Calculated properties

Yb<sub>2</sub>SnGe<sub>2</sub> [P4/mbm] was studied in r2SCAN, where its lattice constant a equals 7.351 Å. When it is measured, a = 7.403, c = 4.353 Å (single crystal, single-crystal XRD).
Within r2SCAN, SrBa<sub>2</sub>NSb [P4/mmm] is found to have a lattice constant a of 5.499 Å, a lattice constant c of 5.245 Å, a density of 5.214 g/cm³, a mean distance to the nearest neighbour of 2.909 Å and a mean distance from Ba to its 2 nearest neighbours of 2.749 Å.